Within r²SCAN+rVV10, BiAl2Se5 (R-3m) is found to have a volume of 26.5 Å³ per atom.

Within r²SCAN, orthorhombic antimony trioxide (Sb$_{2}$O$_{3}$) (No. 19) is found to have a volume of 17.3 Å³ per atom. Measurements on Sb2O3 (Fd-3m) find a volume of 17.17 Å³/atom (diffraction).

Within r²SCAN, CaCSbF (Pm) is found to have a volume of 19.1 Å³ per atom.

orthorhombic Cu$_{2}$OF$_{2}$ (No. 70) was studied in r²SCAN+U+rVV10, where its volume equals 14.0 Å³ per atom.

Within r²SCAN+U, rhombohedral MnFeSc$_{2}$O$_{6}$ (No. 160) is found to have a volume of 11.2 Å³ per atom.

NiIn2O5 (P21/c) was studied in r²SCAN+U, where its volume equals 11.6 Å³ per atom.

Sr3LaScN4 (P21/c, monoclinic) was studied in r²SCAN, where its volume equals 19.3 Å³ per atom.

Within r²SCAN, tetragonal ScGaO (No. 139) is found to have a volume of 17.2 Å³ per atom.